First-principles data

S$_{3}$Sb$_{2}$ in R-3m, 2D sheet, 1 layer; HSEsol; electron affinity χ: 5.07 eV
SnSSe in P21/m, sheet, 1 layer; PBE+D3(BJ); electron affinity χ: 5.18 eV
beta-InSe in P63/mmc, sheet, 1 layer; LDA; electron affinity χ: 4.52 eV; vs lab value: InSe (layered, R3m): electron affinity = 4.45 eV (few layers)
ordered Sn$_{0.5}$Si$_{0.5}$O$_{2}$ (010) surface in Cmmm, 13.0 Å film; HSE06@PBE; electron affinity χ: 5.57 eV